Relaxed structures from a DFT study of Mo on Si's site in ZrSiO4 (I41/amd)

They can include metastable forms and reference structures, such as a clean host or a free molecule. Learned potentials proposed many of the starting structures, and made any amorphous part.

A periodic cell (MoO64Si15Zr16, charge +2), relaxed in r2SCAN with forces of up to 0.17 eV/Å left:
96
Lattice="6.6226 -6.6226 5.988 6.6226 6.6226 5.988 -6.6226 -6.6226 5.988" pbc="T T T"
O -1.215 -1.643 2.659
O 1.214 -1.64 2.659
Si 0 -1.648 3.739
Zr 3.436 1.655 3.775
O 3.32 -2.877 4.17
O 3.322 -0.428 4.173
O 0 -2.86 4.817
O -0.001 -0.385 4.773
Zr 0 -4.968 5.241
Si 3.314 -1.654 5.24
O -4.584 -4.969 5.709
O -2.109 -4.967 5.661
O 2.108 -4.968 5.662
O 4.584 -4.966 5.708
O 2.103 1.655 5.688
O 4.552 1.656 5.684
O 2.091 -1.647 6.309
O 4.539 -1.648 6.308
Si -3.319 -4.968 6.741
Si 3.319 -4.968 6.741
Zr 0.001 -1.676 6.73
Zr 6.623 -1.532 6.705
Zr 6.623 4.843 6.704
Si 3.322 1.655 6.756
O 6.617 -6.285 7.095
O 0 -6.185 7.147
O 0 -3.751 7.147
O 6.625 -3.647 7.103
O 6.623 0.459 7.166
O 6.624 2.852 7.168
O -3.322 -6.183 7.82
O 3.325 -6.183 7.82
O -3.325 -3.754 7.821
O 3.324 -3.753 7.821
O 3.328 0.436 7.823
O 3.329 2.873 7.824
Zr -3.309 -8.28 8.235
Zr 3.31 -8.28 8.233
Si 0 -4.968 8.207
Mo 6.622 -4.969 8.234
Zr 3.31 -1.655 8.234
Si 6.623 1.655 8.26
O -1.219 -8.263 8.644
O 1.219 -8.261 8.645
O -1.218 -1.675 8.644
O 1.219 -1.675 8.644
O 5.408 -1.668 8.647
O 7.838 -1.666 8.647
O -1.196 -4.968 9.301
O 1.197 -4.968 9.301
O 5.406 1.654 9.321
O 7.839 1.654 9.322
O 5.304 -4.968 9.371
O 7.942 -4.976 9.367
Si 0 -8.269 9.712
Si 0 -1.668 9.711
Si 6.623 -1.664 9.727
Zr 3.33 1.655 9.737
Zr 9.915 1.655 9.739
Zr 3.188 -4.967 9.763
O 3.302 -9.5 10.159
O 3.303 -7.051 10.161
O 3.303 -2.884 10.16
O 9.942 -2.884 10.16
O 3.303 -0.435 10.159
O 9.945 -0.435 10.16
O 0 -9.488 10.78
O 0 -7.039 10.785
O 0 -2.898 10.785
O 6.624 -2.93 10.758
O 6.622 -0.455 10.807
O 0.001 -0.448 10.778
Zr 0 -11.591 11.091
Si 3.31 -8.277 11.228
Zr 0 -4.968 11.228
Si 3.31 -1.658 11.228
Si 9.936 -1.658 11.228
Zr 6.623 -4.968 11.364
O 2.071 -4.967 11.671
O 4.52 -4.967 11.678
O 2.084 -8.271 12.296
O 4.533 -8.27 12.297
O 2.084 -1.665 12.296
O 4.533 -1.667 12.297
O 8.713 -1.666 12.297
O 11.162 -1.666 12.296
Si 3.3 -4.968 12.745
Zr 6.623 -1.638 12.719
O 6.623 -6.189 13.161
O 6.623 -3.747 13.161
O 3.293 -6.186 13.812
O 3.292 -3.749 13.812
Zr 3.313 -8.278 14.223
Si 6.623 -4.968 14.222
O 5.401 -4.968 15.282
O 7.844 -4.968 15.283

A periodic cell (MoO64Si15Zr16, atomic moments summing to 1.8 μB), relaxed in r2SCAN with forces of up to 0.12 eV/Å left:
96
Lattice="6.6226 -6.6226 5.988 6.6226 6.6226 5.988 -6.6226 -6.6226 5.988" pbc="T T T"
O -1.216 -1.62 2.664
O 1.216 -1.618 2.664
Si 0 -1.646 3.738
Zr 3.355 1.654 3.797
O 3.311 -2.874 4.171
O 3.329 -0.435 4.174
O 0 -2.877 4.798
O -0.001 -0.439 4.829
Zr 0 -4.968 5.24
Si 3.313 -1.655 5.24
O -4.53 -4.968 5.653
O -2.092 -4.967 5.68
O 2.091 -4.968 5.681
O 4.529 -4.968 5.652
O 4.554 1.656 5.69
O 2.11 1.655 5.76
O 2.095 -1.657 6.309
O 4.532 -1.64 6.306
Si -3.322 -4.968 6.742
Si 3.322 -4.968 6.742
Zr 0 -1.671 6.719
Zr 6.623 -1.611 6.682
Zr 6.623 4.923 6.683
Si 3.346 1.655 6.782
O 6.62 -6.277 6.928
O 6.622 -3.656 6.928
O 0 -6.183 7.145
O 0 -3.753 7.146
O 6.623 0.443 7.172
O 6.624 2.869 7.174
O -3.347 -6.185 7.815
O 3.347 -6.185 7.816
O -3.349 -3.752 7.817
O 3.348 -3.752 7.816
O 3.357 0.43 7.841
O 3.358 2.879 7.842
Zr -3.319 -8.271 8.236
Zr 3.319 -8.272 8.234
Si 0 -4.968 8.22
Mo 6.624 -4.966 8.234
Zr 3.319 -1.664 8.234
Si 6.623 1.655 8.248
O -1.225 -8.233 8.626
O 1.225 -8.232 8.626
O -1.224 -1.702 8.627
O 1.224 -1.702 8.626
O 5.406 -1.692 8.652
O 7.839 -1.692 8.652
O -1.212 -4.968 9.295
O 1.212 -4.968 9.295
O 5.408 1.654 9.322
O 7.837 1.654 9.322
O 5.312 -4.97 9.54
O 7.934 -4.974 9.54
Si 0 -8.245 9.686
Si 0 -1.69 9.687
Si 6.623 -1.667 9.725
Zr 3.325 1.655 9.748
Zr 9.92 1.655 9.748
Zr 3.268 -4.968 9.785
O 3.312 -9.496 10.158
O 3.296 -7.058 10.162
O 3.295 -2.877 10.161
O 9.95 -2.877 10.161
O 3.312 -0.439 10.159
O 9.934 -0.44 10.158
O 0 -9.48 10.708
O 0.001 -0.455 10.709
O 0 -7.037 10.778
O 0 -2.899 10.778
O 6.624 -2.875 10.814
O 6.623 -0.438 10.788
Zr 0 -11.59 11.138
Si 3.31 -8.278 11.228
Zr 0 -4.968 11.229
Si 3.31 -1.658 11.227
Si 9.936 -1.658 11.228
Zr 6.623 -4.969 11.318
O 2.069 -4.967 11.677
O 4.513 -4.967 11.748
O 2.091 -8.263 12.294
O 4.528 -8.28 12.298
O 2.092 -1.673 12.295
O 4.528 -1.658 12.297
O 8.718 -1.657 12.298
O 11.155 -1.673 12.294
Zr 6.623 -1.643 12.709
Si 3.277 -4.968 12.77
O 6.623 -6.199 13.172
O 6.623 -3.737 13.171
O 3.265 -6.193 13.829
O 3.265 -3.744 13.83
Zr 3.303 -8.287 14.221
Si 6.623 -4.968 14.222
O 5.391 -4.968 15.272
O 7.854 -4.968 15.273

A periodic cell (MoO64Si15Zr16, charge -2, atomic moments summing to 1.9 μB), relaxed in r2SCAN with forces of up to 0.20 eV/Å left:
96
Lattice="6.6226 -6.6226 5.988 6.6226 6.6226 5.988 -6.6226 -6.6226 5.988" pbc="T T T"
O -1.214 -1.639 2.635
O 1.219 -1.602 2.702
Si -0.031 -1.657 3.746
Zr 3.21 1.678 3.726
O 1.308 0.995 3.892
O 3.442 -0.451 4.139
O 3.306 -2.875 4.169
O 0.009 -2.925 4.772
O -0.238 -0.553 4.917
Zr 0.014 -4.991 5.23
Si 3.319 -1.636 5.219
O -2.074 -5 5.648
O 4.502 -4.963 5.607
O 2.092 -4.972 5.687
O -4.511 -4.903 5.663
O 4.568 1.692 5.698
O 2.103 1.887 5.84
O 2.076 -1.609 6.263
O 4.509 -1.631 6.315
Si -3.287 -4.934 6.727
Si 3.34 -4.949 6.735
Zr -0.025 -1.695 6.721
Zr 6.61 -1.691 6.672
Zr 6.621 4.984 6.675
Si 3.369 1.723 6.78
O 6.614 -6.239 6.89
O 6.518 -3.67 6.911
O 0.01 -6.195 7.139
O -0.002 -3.772 7.139
O 6.627 0.432 7.156
O 6.644 2.886 7.176
O -3.363 -6.17 7.778
O 3.395 -6.165 7.806
O -3.171 -3.697 7.757
O 3.346 -3.721 7.789
O 3.336 0.467 7.82
O 3.431 2.913 7.886
Zr -3.314 -8.258 8.239
Zr 3.332 -8.247 8.23
Si 0.014 -4.983 8.232
Zr 3.32 -1.637 8.216
Si 6.63 1.648 8.22
Mo 7.021 -5 8.313
O -1.213 -8.231 8.594
O 1.239 -8.228 8.621
O -1.217 -1.688 8.628
O 1.235 -1.717 8.612
O 7.836 -1.702 8.628
O 5.39 -1.674 8.666
O -1.205 -4.991 9.296
O 1.254 -4.969 9.275
O 5.419 1.632 9.306
O 7.843 1.639 9.307
O 5.437 -4.873 9.515
Si 0.001 -8.232 9.667
Si 0.015 -1.687 9.679
Si 6.627 -1.696 9.711
Zr 3.329 1.676 9.739
Zr 9.925 1.661 9.736
Zr 3.41 -4.941 9.75
O 3.319 -7.045 10.15
O 3.3 -2.854 10.149
O 9.911 -2.85 10.124
O 9.926 -0.427 10.149
O 3.334 -9.476 10.167
O 3.289 -0.42 10.15
O -0.013 -9.475 10.67
O 0.028 -0.442 10.68
O 0.002 -7.043 10.767
O 0.008 -2.885 10.776
O 6.682 -2.883 10.816
O 6.64 -0.457 10.771
Zr -0.022 -11.567 11.195
Si 3.31 -8.254 11.227
Zr -0.009 -4.972 11.206
Si 9.929 -1.651 11.211
Si 3.306 -1.641 11.218
Zr 6.611 -5.023 11.31
O 4.495 -4.984 11.741
O 2.068 -4.948 11.654
O 2.081 -8.255 12.276
O 4.499 -8.275 12.326
O 2.1 -1.66 12.299
O 11.155 -1.671 12.264
O 4.534 -1.64 12.274
O 8.731 -1.63 12.302
Zr 6.634 -1.663 12.694
Si 3.254 -4.957 12.753
O 6.649 -6.207 13.196
O 6.584 -3.728 13.193
O 3.255 -6.178 13.819
O 3.269 -3.73 13.817
Zr 3.302 -8.276 14.209
Si 6.631 -4.963 14.235
O 5.388 -4.981 15.271
O 7.867 -4.936 15.279

A periodic cell (MoO64Si15Zr16, charge -2, atomic moments summing to 3.4 μB), relaxed in r2SCAN with forces of up to 0.23 eV/Å left:
96
Lattice="6.6226 -6.6226 5.988 6.6226 6.6226 5.988 -6.6226 -6.6226 5.988" pbc="T T T"
O -1.216 -1.628 2.656
O 1.225 -1.585 2.684
Si -0.009 -1.638 3.735
O 1.394 1.298 3.759
Zr 3.353 1.65 3.837
O 3.304 -2.882 4.174
O 3.407 -0.454 4.172
O 0.002 -2.894 4.778
O -0.095 -0.491 4.878
Zr -0.016 -4.975 5.242
Si 3.312 -1.657 5.235
O 4.477 -4.993 5.59
O -4.521 -4.944 5.607
O -2.113 -4.966 5.696
O 2.071 -4.974 5.691
O 4.579 1.663 5.704
O 2.125 1.772 5.859
O 2.079 -1.638 6.283
O 4.506 -1.615 6.316
Si 3.326 -4.964 6.732
Zr -0.011 -1.677 6.716
Zr 6.6 -1.672 6.653
Zr 6.617 5.008 6.67
Si -3.373 -4.968 6.761
O 6.391 -3.63 6.834
Si 3.386 1.687 6.813
O 6.567 -6.253 6.858
O 0.007 -6.184 7.141
O -0.002 -3.76 7.142
O 6.633 0.442 7.169
O 6.648 2.887 7.178
O -3.285 -6.204 7.809
O 3.377 -6.18 7.801
O -3.303 -3.737 7.822
O 3.347 -3.731 7.78
O 3.369 0.442 7.849
O 3.434 2.902 7.879
Zr -3.312 -8.26 8.235
Zr 3.334 -8.254 8.23
Si 0.032 -4.972 8.228
Mo 6.985 -4.909 8.204
Zr 3.321 -1.659 8.227
Si 6.627 1.66 8.234
O -1.21 -8.221 8.596
O 1.243 -8.202 8.609
O -1.225 -1.715 8.617
O 1.227 -1.719 8.608
O 7.826 -1.741 8.63
O 5.386 -1.664 8.669
O -1.182 -4.977 9.301
O 1.256 -4.957 9.282
O 5.418 1.646 9.325
O 7.835 1.65 9.322
O 5.383 -4.868 9.543
Si 0.011 -8.218 9.658
Si 0.005 -1.699 9.671
Si 6.619 -1.682 9.713
Zr 9.913 1.65 9.742
Zr 3.421 -4.958 9.765
Zr 3.324 1.664 9.755
O 9.911 -0.45 10.145
O 3.319 -9.482 10.158
O 3.32 -7.055 10.159
O 3.289 -2.865 10.151
O 9.938 -2.876 10.157
O 3.303 -0.433 10.158
O 0.015 -9.47 10.639
O 0.007 -0.446 10.652
O 0.004 -7.029 10.763
O 0.005 -2.891 10.774
O 6.675 -2.871 10.816
O 6.634 -0.443 10.773
Zr -0.034 -11.574 11.168
Si 3.31 -8.27 11.226
Zr 0.041 -4.961 11.224
Si 3.31 -1.654 11.221
Si 9.929 -1.659 11.222
Zr 6.63 -4.992 11.282
O 2.089 -4.961 11.666
O 4.525 -4.987 11.775
O 2.089 -8.272 12.284
O 4.516 -8.288 12.307
O 2.105 -1.655 12.299
O 4.541 -1.67 12.272
O 11.15 -1.677 12.277
O 8.723 -1.648 12.299
Zr 6.632 -1.652 12.694
Si 3.275 -4.968 12.769
O 6.634 -6.205 13.178
O 6.605 -3.726 13.173
O 3.249 -6.195 13.827
O 3.263 -3.741 13.827
Zr 3.298 -8.295 14.215
Si 6.627 -4.962 14.217
O 5.382 -4.972 15.252
O 7.862 -4.948 15.257

A periodic cell (MoO64Si15Zr16, charge -4), relaxed in r2SCAN with forces of up to 0.25 eV/Å left:
96
Lattice="6.6226 -6.6226 5.988 6.6226 6.6226 5.988 -6.6226 -6.6226 5.988" pbc="T T T"
O 1.277 -1.78 2.614
O -1.125 -1.444 2.669
Zr 2.938 1.504 3.679
Si 0.134 -1.281 3.774
O 1.025 0.307 3.802
O 3.455 -0.553 4.106
O 3.33 -2.959 4.209
O 0.153 -2.724 4.76
Zr 0.018 -4.834 5.216
Si 3.307 -1.696 5.222
O -4.482 -5.004 5.573
O 2.098 -4.987 5.664
O 4.533 -5.018 5.672
O -2.079 -4.883 5.697
O 2.091 1.682 5.719
O 4.599 1.637 5.768
O 4.497 -1.654 6.317
O 2.072 -1.581 6.275
Si -3.342 -5.027 6.72
Si 3.318 -4.975 6.74
Zr -0.073 -1.64 6.735
Zr 6.594 -1.607 6.662
Si 3.333 1.679 6.736
Zr 6.672 5.095 6.754
O 6.646 -3.574 6.988
O -0.005 -6.161 7.142
O 6.84 -6.151 7.071
O 0.021 -3.738 7.133
O 6.638 0.468 7.194
O 6.617 2.928 7.151
O -3.221 -6.3 7.698
O 3.297 -6.192 7.805
O -3.656 -3.836 7.793
O 3.31 -3.724 7.761
O 3.303 0.464 7.833
O 3.341 2.904 7.817
Zr -3.302 -8.334 8.206
Zr 3.398 -8.248 8.25
Si -0.025 -4.954 8.24
Zr 3.293 -1.643 8.214
Si 6.635 1.723 8.215
Mo 7.276 -4.669 8.507
O -1.179 -8.273 8.588
O 1.272 -8.211 8.641
O -1.246 -1.692 8.669
O 1.227 -1.665 8.669
O 7.805 -1.665 8.662
O 5.364 -1.582 8.654
O 5.37 -4.993 9.342
O -1.265 -4.9 9.273
O 1.22 -4.943 9.281
O 5.422 1.737 9.311
O 7.856 1.68 9.296
Si 0.022 -8.231 9.673
Zr 3.428 -4.964 9.737
Si -0.008 -1.64 9.72
Si 6.578 -1.586 9.725
Zr 9.955 1.615 9.734
Zr 3.314 1.672 9.716
O 3.336 -9.484 10.138
O 3.317 -2.854 10.104
O 9.921 -2.903 10.139
O 3.333 -7.069 10.195
O 9.936 -0.466 10.161
O 3.348 -0.419 10.161
O -0.01 -9.461 10.702
O -0.016 -0.394 10.739
O -0.029 -7.021 10.756
O 0.003 -2.84 10.798
O 6.597 -2.809 10.781
O 6.62 -0.354 10.779
O 6.001 -7.149 11.079
Zr 6.574 -5.032 11.126
Si 3.31 -8.299 11.248
Zr -0.047 -4.909 11.192
Si 3.341 -1.666 11.199
Si 9.951 -1.703 11.222
Zr 0.018 -11.555 11.302
O 2.035 -4.979 11.677
O 4.473 -4.917 11.7
O 2.055 -8.232 12.267
O 2.126 -1.7 12.254
O 4.561 -1.711 12.257
O 8.737 -1.665 12.293
O 11.169 -1.657 12.299
O 4.416 -8.533 12.42
Si 3.253 -5.003 12.734
Zr 6.648 -1.646 12.695
O 6.63 -3.717 13.165
O 6.668 -6.226 13.271
O 3.293 -6.242 13.795
O 3.295 -3.799 13.823
Zr 3.26 -8.353 14.248
Si 6.635 -4.936 14.228
O 5.396 -4.948 15.289
O 7.861 -4.895 15.293

A periodic cell (MoO64Si15Zr16, charge -3, atomic moments summing to 1 μB), relaxed in r2SCAN with forces of up to 0.13 eV/Å left:
96
Lattice="6.6226 -6.6226 5.988 6.6226 6.6226 5.988 -6.6226 -6.6226 5.988" pbc="T T T"
O 1.279 -1.8 2.613
O -1.115 -1.447 2.663
Zr 3.011 1.502 3.732
Si 0.141 -1.302 3.776
O 1.052 0.292 3.801
O 3.474 -0.546 4.114
O 3.336 -2.952 4.203
O 0.157 -2.733 4.767
Zr 0.029 -4.841 5.217
Si 3.316 -1.697 5.226
O -4.487 -4.989 5.577
O 2.106 -4.988 5.664
O 4.538 -5.021 5.671
O -2.073 -4.89 5.703
O 4.562 1.64 5.724
O 2.086 1.694 5.712
O 4.503 -1.656 6.322
O 2.077 -1.579 6.273
Si -3.334 -5.011 6.714
Si 3.325 -4.971 6.742
Zr -0.066 -1.643 6.736
Zr 6.597 -1.605 6.661
Si 3.326 1.683 6.74
Zr 6.672 5.062 6.757
O 6.612 -3.58 6.972
O -0.002 -6.164 7.139
O 6.854 -6.155 7.091
O 0.024 -3.737 7.135
O 6.598 2.92 7.148
O 6.623 0.473 7.182
O -3.305 -6.266 7.731
O 3.316 -6.178 7.821
O -3.68 -3.844 7.806
O 3.308 -3.725 7.771
O 3.304 0.467 7.829
O 3.346 2.908 7.815
Zr -3.302 -8.338 8.208
Zr 3.398 -8.245 8.247
Si -0.027 -4.956 8.232
Zr 3.296 -1.64 8.213
Si 6.629 1.716 8.22
Mo 7.209 -4.712 8.483
O -1.181 -8.266 8.584
O 1.273 -8.207 8.638
O -1.242 -1.679 8.675
O 1.228 -1.654 8.67
O 7.811 -1.679 8.651
O 5.372 -1.586 8.655
O -1.273 -4.909 9.262
O 1.211 -4.944 9.287
O 5.42 1.731 9.317
O 7.856 1.676 9.292
O 5.388 -4.93 9.372
Si 0.022 -8.227 9.668
Zr 3.393 -4.959 9.741
Si -0.003 -1.634 9.726
Si 6.589 -1.594 9.724
Zr 9.953 1.617 9.733
Zr 3.313 1.675 9.712
O 3.343 -9.478 10.133
O 3.315 -2.856 10.111
O 9.911 -2.908 10.14
O 3.34 -7.06 10.197
O 9.936 -0.47 10.153
O 3.344 -0.416 10.159
O -0.006 -9.459 10.698
O -0.03 -7.019 10.754
O 0.003 -2.843 10.798
O 6.612 -2.826 10.771
O -0.005 -0.395 10.763
O 6.632 -0.366 10.78
O 6.006 -7.158 11.073
Si 3.315 -8.296 11.247
Zr 6.569 -5.061 11.155
Zr -0.052 -4.914 11.194
Si 3.338 -1.661 11.2
Si 9.951 -1.7 11.221
Zr 0.012 -11.544 11.274
O 2.037 -4.97 11.668
O 4.467 -4.925 11.689
O 2.057 -8.23 12.263
O 2.124 -1.699 12.259
O 4.555 -1.688 12.263
O 8.742 -1.659 12.298
O 11.173 -1.658 12.294
O 4.42 -8.537 12.422
Si 3.252 -4.999 12.732
Zr 6.652 -1.648 12.692
O 6.623 -3.72 13.157
O 6.668 -6.219 13.253
O 3.289 -6.238 13.792
O 3.3 -3.796 13.82
Zr 3.268 -8.34 14.242
Si 6.634 -4.936 14.222
O 5.4 -4.955 15.288
O 7.86 -4.896 15.289

A periodic cell (MoO64Si15Zr16, charge -1, atomic moments summing to 2.6 μB), relaxed in r2SCAN:
96
Lattice="6.6226 -6.6226 5.988 6.6226 6.6226 5.988 -6.6226 -6.6226 5.988" pbc="T T T"
O -1.215 -1.598 2.661
O 1.216 -1.598 2.661
Si 0.001 -1.631 3.734
Zr 3.308 1.655 3.816
O 3.307 -2.869 4.169
O 3.328 -0.435 4.178
O 0 -2.879 4.784
O 0 -0.461 4.86
Zr 0 -4.968 5.241
Si 3.314 -1.655 5.239
O -4.508 -4.968 5.621
O 4.507 -4.968 5.621
O -2.089 -4.968 5.695
O 2.088 -4.968 5.696
O 4.559 1.655 5.692
O 2.119 1.655 5.821
O 2.1 -1.661 6.311
O 4.532 -1.641 6.303
Si -3.337 -4.968 6.745
Si 3.336 -4.968 6.746
Zr 0.001 -1.675 6.714
Zr 6.622 -1.659 6.664
Zr 6.623 4.97 6.664
O 6.622 -6.255 6.821
O 6.621 -3.678 6.82
Si 3.371 1.655 6.803
O 0 -6.179 7.14
O 0 -3.757 7.141
O 6.623 0.435 7.177
O 6.623 2.876 7.178
O -3.369 -6.184 7.818
O 3.369 -6.184 7.819
O -3.37 -3.753 7.819
O 3.369 -3.752 7.819
O 3.389 0.425 7.855
O 3.39 2.884 7.857
Zr -3.324 -8.266 8.236
Zr 3.324 -8.266 8.233
Si 0 -4.968 8.225
Mo 6.623 -4.966 8.234
Zr 3.324 -1.669 8.234
Si 6.623 1.655 8.242
O -1.229 -8.201 8.611
O 1.23 -8.2 8.612
O -1.229 -1.735 8.612
O 1.23 -1.735 8.613
O 5.407 -1.714 8.649
O 7.838 -1.714 8.648
O -1.22 -4.968 9.29
O 1.22 -4.968 9.291
O 5.412 1.655 9.328
O 7.833 1.655 9.328
O 5.334 -4.97 9.648
O 7.911 -4.972 9.647
Si 0 -8.219 9.665
Si 0 -1.716 9.666
Si 6.623 -1.681 9.722
Zr 3.314 -4.968 9.803
Zr 3.329 1.655 9.754
Zr 9.916 1.655 9.756
O 3.317 -9.491 10.156
O 3.297 -7.059 10.166
O 3.296 -2.877 10.165
O 9.949 -2.877 10.165
O 3.317 -0.444 10.157
O 9.93 -0.445 10.157
O 0 -9.472 10.647
O 0.001 -0.464 10.648
O 0 -7.032 10.776
O 0 -2.904 10.776
O 6.623 -2.853 10.846
O 6.623 -0.434 10.772
Zr -0.001 -11.59 11.126
Si 3.31 -8.277 11.228
Zr 0 -4.968 11.228
Si 3.31 -1.658 11.228
Si 9.936 -1.659 11.228
Zr 6.624 -4.968 11.329
O 2.064 -4.967 11.68
O 4.504 -4.967 11.809
O 2.091 -8.264 12.291
O 4.523 -8.284 12.3
O 2.092 -1.673 12.291
O 4.523 -1.652 12.299
O 8.723 -1.652 12.299
O 11.155 -1.672 12.29
Zr 6.624 -1.638 12.702
Si 3.252 -4.968 12.79
O 6.623 -6.211 13.188
O 6.623 -3.724 13.188
O 3.232 -6.197 13.844
O 3.233 -3.739 13.844
Zr 3.298 -8.293 14.223
Si 6.623 -4.967 14.222
O 5.379 -4.968 15.256
O 7.866 -4.968 15.256

A periodic cell (MoO64Si15Zr16, charge +1, atomic moments summing to 0.9 μB), relaxed in r2SCAN with forces of up to 0.11 eV/Å left:
96
Lattice="6.6226 -6.6226 5.988 6.6226 6.6226 5.988 -6.6226 -6.6226 5.988" pbc="T T T"
O -1.206 -1.621 2.648
O 1.223 -1.644 2.672
Si -0.001 -1.65 3.738
Zr 3.393 1.646 3.781
O 3.323 -2.886 4.176
O 3.335 -0.439 4.167
O -0.005 -2.874 4.805
O -0.04 -0.423 4.809
Zr 0.001 -4.97 5.239
Si 3.313 -1.659 5.237
O -2.098 -4.964 5.669
O 2.098 -4.978 5.67
O 4.549 -5.011 5.668
O -4.549 -4.932 5.667
O 2.106 1.659 5.716
O 4.551 1.651 5.682
O 2.087 -1.648 6.3
O 4.531 -1.638 6.309
Si -3.321 -4.97 6.738
Si 3.321 -4.973 6.738
Zr -0.005 -1.675 6.723
Zr 6.618 -1.578 6.694
Zr 6.628 4.883 6.696
Si 3.332 1.655 6.764
O 6.763 -6.274 7.007
O 6.483 -3.667 7.009
O 0.001 -6.188 7.146
O 0 -3.754 7.146
O 6.622 0.446 7.166
O 6.625 2.858 7.168
O -3.325 -6.194 7.803
O 3.351 -6.178 7.828
O -3.351 -3.765 7.829
O 3.326 -3.749 7.804
O 3.335 0.434 7.83
O 3.346 2.878 7.826
Zr -3.309 -8.283 8.234
Zr 3.318 -8.276 8.232
Si 0.001 -4.971 8.212
Mo 6.623 -4.971 8.232
Zr 3.31 -1.658 8.231
Si 6.623 1.651 8.251
O -1.217 -8.259 8.633
O 1.227 -8.248 8.638
O -1.226 -1.694 8.638
O 1.217 -1.684 8.634
O 7.83 -1.697 8.635
O 5.401 -1.673 8.66
O -1.205 -4.972 9.296
O 1.206 -4.97 9.296
O 7.839 1.65 9.318
O 5.407 1.651 9.318
O 7.926 -5.117 9.455
O 5.32 -4.83 9.457
Si 0.003 -8.262 9.699
Si -0.002 -1.68 9.7
Si 6.625 -1.669 9.726
Zr 9.92 1.646 9.742
Zr 3.326 1.658 9.74
Zr 3.23 -4.967 9.768
O 3.318 -9.492 10.148
O 9.929 -0.45 10.148
O 3.311 -7.052 10.164
O 3.29 -2.879 10.154
O 9.936 -2.89 10.163
O 3.301 -0.434 10.163
O 0.007 -9.488 10.747
O -0.006 -0.453 10.748
O -0.001 -7.043 10.781
O 0.002 -2.9 10.782
O 6.665 -2.898 10.795
O 6.629 -0.447 10.795
Zr 0 -11.594 11.117
Si 3.309 -8.28 11.226
Zr 0 -4.972 11.226
Si 3.311 -1.661 11.225
Si 9.937 -1.662 11.226
Zr 6.623 -4.972 11.335
O 2.072 -4.97 11.67
O 4.518 -4.977 11.705
O 2.081 -8.281 12.288
O 4.522 -8.289 12.305
O 2.093 -1.682 12.298
O 4.537 -1.672 12.288
O 8.725 -1.654 12.304
O 11.165 -1.663 12.288
Zr 6.63 -1.644 12.714
Si 3.291 -4.974 12.753
O 6.622 -6.196 13.162
O 6.625 -3.746 13.161
O 3.277 -6.198 13.814
O 3.287 -3.755 13.819
Zr 3.306 -8.289 14.22
Si 6.623 -4.971 14.22
O 5.398 -4.973 15.277
O 7.848 -4.969 15.278

A periodic cell (MoO64Si15Zr16, charge -2, atomic moments summing to 1.7 μB), relaxed in r2SCAN with forces of up to 0.33 eV/Å left:
96
Lattice="6.6226 -6.6226 5.988 6.6226 6.6226 5.988 -6.6226 -6.6226 5.988" pbc="T T T"
O 1.034 -0.197 1.788
O -1.203 -1.641 2.693
O 1.257 -2.249 2.833
Si 0.027 -1.778 3.754
Zr 3.272 1.677 3.774
O 3.408 -2.884 4.183
O 3.201 -0.444 4.16
O 0.121 -0.507 4.775
O -0.154 -2.918 4.9
Zr -0.01 -4.987 5.248
Si 3.303 -1.661 5.229
O -2.097 -4.951 5.646
O 4.481 -4.958 5.601
O -4.529 -5.016 5.684
O 2.065 -4.943 5.672
O 4.527 1.628 5.67
O 2.095 1.651 5.756
O 2.095 -1.721 6.316
O 4.523 -1.596 6.294
Si -3.294 -4.959 6.744
Si 3.309 -4.973 6.72
Zr -0.006 -1.661 6.733
Zr 6.624 -1.658 6.685
Zr 6.635 5.001 6.736
Si 3.338 1.648 6.77
O 6.703 -3.692 6.976
O -0.01 -6.173 7.15
O 6.543 2.847 7.123
O -0.004 -3.738 7.192
O 6.633 0.426 7.161
O 3.285 -6.198 7.785
O -3.137 -6.148 7.826
O 3.355 -3.757 7.793
O -3.312 -3.713 7.785
O 3.345 0.423 7.833
O 3.349 2.875 7.831
Mo 6.606 -5.318 7.973
Zr 3.309 -8.278 8.227
Zr -3.452 -8.232 8.226
Si -0.005 -4.966 8.244
Zr 3.319 -1.67 8.222
Si 6.61 1.654 8.221
O -1.267 -8.219 8.619
O 1.201 -8.237 8.618
O 5.409 -1.681 8.626
O 7.85 -1.661 8.664
O -1.213 -1.605 8.659
O 1.228 -1.637 8.662
O 1.234 -4.977 9.288
O -1.206 -4.941 9.324
O 5.394 1.643 9.302
O 7.821 1.626 9.307
O 5.341 -5.142 9.41
O 7.922 -4.755 9.486
Si -0.038 -8.205 9.67
Zr 3.316 -4.983 9.746
Si 6.616 -1.676 9.712
Si 0.006 -1.628 9.739
Zr 3.303 1.639 9.748
Zr 9.921 1.681 9.708
O 3.282 -7.076 10.144
O 3.359 -2.89 10.115
O 3.296 -9.506 10.165
O 9.985 -2.848 10.159
O 3.304 -0.46 10.158
O 9.918 -0.418 10.159
O -0.024 -9.419 10.719
O -0.004 -7.007 10.765
O -0.002 -2.882 10.758
O 6.556 -2.866 10.81
O 0.023 -0.432 10.838
O 6.602 -0.447 10.78
Zr -0.045 -11.498 11.151
Si 3.305 -8.279 11.226
Zr 6.657 -4.977 11.168
Zr -0.01 -4.936 11.222
Si 3.324 -1.696 11.211
Si 9.929 -1.637 11.231
O 4.532 -4.976 11.677
O 2.091 -4.947 11.657
O 2.089 -8.26 12.29
O 4.522 -8.24 12.3
O 2.111 -1.821 12.259
O 8.693 -1.669 12.28
O 4.525 -1.643 12.285
O 11.127 -1.637 12.32
Si 3.311 -4.953 12.732
Zr 6.584 -1.659 12.711
O 6.636 -6.198 13.11
O 6.617 -3.738 13.139
O 3.272 -6.185 13.791
O 3.343 -3.744 13.808
Zr 3.304 -8.267 14.229
Si 6.626 -4.978 14.181
O 5.384 -5.012 15.221
O 7.865 -4.982 15.231
